Computed values

WC run on CrHf3N4 in R-3m, rhombohedral finished: density of states within about 0.2 eV of the Fermi level = 0.263 states/eV per atom, spin polarisation near the Fermi level = -22.60 %, largest spin moment on one atom = 1.997 μB
PET-OMat-S (machine-learned potential) run on La4Zn4InGa3 in Pm (remark: without LO-TO splitting) finished: top optical phonon = 185 cm-1
HSE06+D3(BJ) run on alpha-tetrathiafulvalene (C6H4S4) in P21/c, at 1 GPa finished: calculated smallest direct gap = 2.039 eV, hole mass (harmonic mean over directions) = 1.783 m_e
r2SCAN run on BiInCs2I6 in R-3, rhombohedral finished: energy of formation = -1.2 eV/atom
PET-MAD-S 1.6 (machine-learned potential) run on Ba2Au4CuGe3 in P-4m2 finished: energy of formation = -0.5 eV/atom
B3PW91 run on TeSe3O in P1, +1.5% uniaxial strain along [010] finished: calculated band gap = 2.2 eV
PBEsol run on Sn3CuBa in I4mm, tetragonal finished: volume = 26 Å³/atom
HSE06 run on Mo2Ta4C3 in P3m1, trigonal (remark: doubtful: it includes the strain energy of another functional's geometry) finished: energy of formation = -0.6 eV/atom
SevenNet-0 (machine-learned potential) run on germanium oxide in C2/m, monoclinic, [001] axis strained uniaxially by -0.5% finished: energy relative to the unstrained cell = 0.046 meV/atom, uniaxial stress, positive in tension = -0.134 GPa
MACE-MPA-0 (machine-learned potential) run on GaCa2CuTe4 in I-42m, tetragonal finished: energy of formation = -0.8 eV/atom
MACE-MPA-0 (machine-learned potential) run on AlInCo4Ti2 in P4/mmm, tetragonal finished: shear modulus (Hill average) = 72.27 GPa, Young's modulus (Hill average) = 188.2 GPa, elastic constant C11 = 252.3 GPa, elastic constant C12 = 97.13 GPa, elastic constant C13 = 130.8 GPa, elastic constant C33 = 204.4 GPa
PBEsol+SOC run on In2MgSiTeSe3 in Cm, monoclinic finished: calculated band gap = 0.0 eV
r2SCAN run on BeSb2 in P21/c, monoclinic, pressurized to 5 GPa (remark: doubtful) finished: mean electron mass = 0.22 m_e
LDA run on ordered Bi2S1.5Te1.5 in Cm, monoclinic, biaxially strained by +3% in the (0001) plane, cell otherwise fixed finished: calculated smallest direct gap = 0.362 eV; vs measured: unstrained Bi2S1.5Te1.5 (alloy, R-3m): band gap 0.2 eV (ARPES at 10-80 K)
PET-OMAD-S (machine-learned potential) run on Zr6SiP2 in P-62m, hexagonal finished: volume = 18 Å³/atom
TASK run on CuSmO3 in Pm-3m, cubic finished: density of states within about 0.2 eV of the Fermi level = 1.390 states/eV per atom, spin polarisation near the Fermi level = 85.73 %, largest spin moment on one atom = 5.054 μB